First-principles data

With the learned potential PET-MAD, we obtain for Nb3AuB4 [P-6m2, #187] an energy above the crystal of the most stable alternative structure found, with both relaxed and evaluated by a machine-learned potential of 22 meV per atom.

With derived from r2SCAN and from Eliashberg theory (on PBEsol's linear response), we obtain for MoH2 [Fm-3m, #225] a B_c(0 K) of 153 mT.

Calculations on Hg3SiSe2F6 [P-3m1] with r2SCAN+D4 yield a cell volume per atom of 18.0 Å^3/atom.

With r2SCAN+rVV10, we obtain for Li3Zn2Si2 [P3m1, #156] a total magnetic moment per atom of 0.00 Bohr magnetons per atom.

With r²SCAN, we obtain for LaPdGe [Imm2, #44] a ΔH_f of -1.00 eV atom⁻¹.

With r2SCAN+rVV10, for the best-conducting or the mean polarisation, we obtain for SrZrP2 [R-3m] (remark: above a zero of ε1 at 0.46 eV that is too damped to count) a ħω_p of the lowest plasmon (most conductive polarisation or polarisation average) of 16.00 eV.

Calculations on Cs2RbSbO3 [P213, #198] with r²SCAN yield a ΔH_f of -1.64 eV atom⁻¹.

With PBEsol, Reuss's bound at 300 K, we obtain for CaZn2Si2 [I4/mmm, #139] a B_R (300 K, PBEsol) of 72 GPa.

With r2SCAN+rVV10, we obtain for PbBrCl [Pnma] an ω_max(Γ) without LO-TO splitting of 199 cm^-1, a Raman shift of the strongest line from 120 to 400 cm⁻¹ of 154 cm^-1, a Raman efficiency of the most intense line between 120 and 400 cm⁻¹ of 383.3 10⁻⁹ per cm and steradian, a differential Raman cross-section per unit volume summed over all non-LO lines between 120 and 400 cm⁻¹ of 573.0 10⁻⁹ per cm and steradian and a peak area of the strongest Raman mode in the 120–400 cm⁻¹ region normalized to the area of the entire spectrum of 24 %.

With PBEsol, we obtain for Hf2GeP [P63/mmc, #194] a ratio of the largest to the smallest principal resistivity of 1.37, an intrinsic (phonon-limited) resistivity along the easy transport direction at 300 K of 47.66 μΩ·cm, a resistivity of a square wire of width 8 nm at 300 K of 59.4 μΩ·cm, a Drude scattering time τ at 300 K of 6.1 fs, a ħω_p (PBEsol) of 3.72 eV and a phonon-limited electrical resistivity at 77 K from the Ziman formula of 9.92 μΩ·cm.

With PBEsol, we obtain for MgAuCd [I4mm, #107] a volumetric mass density of 10.07 g/cc and an electronic DOS g(E_F) of 0.27 per eV per atom.

With an optimally tuned hybrid (PBE-based), we obtain for Ta2O3Cl4 [Pnma] a tuned short-range exact-exchange mixing parameter of 45.6 % and a spread of the Wannier function used for tuning of 1.31 Å².

With r2SCAN+D4, we obtain for Ga2IBr [Amm2] a total magnetic moment per atom of 0.00 Bohr magnetons per atom.

Calculations on LiMgCd3P3 [Cm] with DD-RSH-CAM with spin-orbit coupling yield a computed E_g^dir − E_g (DD-RSH-CAM) of 0.00 eV.

With r2SCAN+D4, we obtain for Hg2Br [C2/m] a computed energy band gap of 0.30 eV.

Calculations on LuGaF6 [P21/c, #14] with r²SCAN yield an electronic part of the relative permittivity (ε_el) of 2.08, a frequency of the softest optical mode at the Brillouin-zone center of 45 cm^-1 and a highest zone-centre vibrational frequency including the LO shift of 642 cm^-1.

With PBEsol, we obtain for Ba8Pt3As [P-3m1, #164] a volumetric mass density of 5.41 g/cc and an electronic DOS g(E_F) of 0.73 per eV per atom.

With DD-r2SCANH with spin-orbit coupling, we obtain for Cd3TeO6 [R3, #146] a computed energy band gap of 3.25 eV.

Calculations on RbTlWO4 [C2/m, #12] with r²SCAN yield a static dielectric constant ε_0 of 11.6.

With PBEsol, we obtain for CaRhIr [Imma, #74] an intrinsic (phonon-limited) resistivity along the easy transport direction at 300 K of 70.24 μΩ·cm, a ratio of the largest to the smallest principal resistivity of 1.36, a phonon-limited electrical resistivity at 77 K from the Ziman formula of 17.63 μΩ·cm, a relative temperature coefficient of the electron-phonon resistivity, d(ln ρ)/dT, at 300 K of 0.34 % per K, a Drude scattering time τ at 300 K of 3.5 fs and a ħω_p (PBEsol) of 4.08 eV.

Calculations on Zr6OsPb2 [P-62m, #189] (element: Os) with a learned potential, harmonic, on a structure that the potential relaxed and DFT didn't yield a minimum optical mode frequency at Γ from a machine-learning force field (MLFF, imaginary modes negative) of 70 cm^-1, a ML-potential frequency of the top Gamma-point phonon excluding the LO shift of 209 cm^-1, a minimum phonon frequency over cell-doubling q-points with a machine-learned interatomic potential (negative values denote imaginary frequencies) of 28 cm^-1, a MLIP minimum phonon frequency ω_min (negative if imaginary, otherwise 0) of 0 cm^-1, a highest phonon wavenumber calculated with a machine-learning force field of 221 cm^-1 and an average phonon frequency from a machine-learning interatomic potential of 128 cm^-1.

With r2SCAN+rVV10, we obtain for KNaZnPb [P21/m, #11] a total magnetic moment per atom of 0.00 Bohr magnetons per atom.

Calculations on TaRe2 [P-3m1, #164] with r²SCAN yield a volumetric mass density of 19.53 g/cc, an atomisation energy per atom of 7.79 eV atom⁻¹ and an electronic DOS g(E_F) of 0.71 per eV per atom.

With r2SCAN+rVV10, we obtain for Ca2AgO3 [Immm, #71] a cell volume per atom of 13.5 Å^3/atom.

Calculations on MgRhTe [F-43m, #216] with r²SCAN yield a ΔH_f of -0.60 eV atom⁻¹.

Calculations on bunsenite (NiO) with harmonic phonons (r2SCAN+U, with PBEsol+U's Born charges) yield a lowest q = 0 optical phonon wavenumber at the r2SCAN+U level (negative for an unstable mode) of 380 cm^-1, a max. phonon frequency at q = 0 (r2SCAN+U, without NAC) of 395 cm^-1, a lowest phonon frequency at cell-doubling wave vectors (r2SCAN+U, negative if imaginary) of 182 cm^-1, a frequency of the most unstable phonon mode from r²SCAN+U (negative, or 0 if all modes are stable) of 0 cm^-1, an upper limit of the r²SCAN+U phonon spectrum of 577 cm^-1 and an average vibrational frequency from r2SCAN with a Hubbard U correction of 325 cm^-1. In the lab, NiO (Fm-3m) shows a highest zone-centre phonon of 399 cm⁻¹ (at room temperature, by infrared reflectivity, on a single crystal).

With HSE06 with spin-orbit coupling where it matters, we obtain for MgAl3Te4I [R3m] (carriers: electrons) an effective mass of electrons of 0.41 m0.

With r2SCAN+rVV10, we obtain for CsNaPdP2 [Cmcm, #63] a computed smallest direct gap of 1.17 eV.

Calculations on NiSe6Br2 [P-1] with HSE06 yield a computed energy band gap of 1.78 eV.

With r²SCAN, we obtain for Ti2V2AlC2N [P63/mmc, #194] a volumetric mass density of 5.03 g/cc, an energy relative to competing phases of -28 meV per atom, an atomisation energy per atom of 6.36 eV atom⁻¹ and an electronic DOS g(E_F) of 0.19 per eV per atom.

Calculations on InTiTaO6 [Pc, #7] with HSE06 yield a computed energy band gap of 4.88 eV.

Calculations on NaCu3Se2 [C2/m, #12] with r2SCAN+rVV10 yield a volumetric mass density of 5.87 g/cc and an atomisation energy per atom of 3.58 eV atom⁻¹.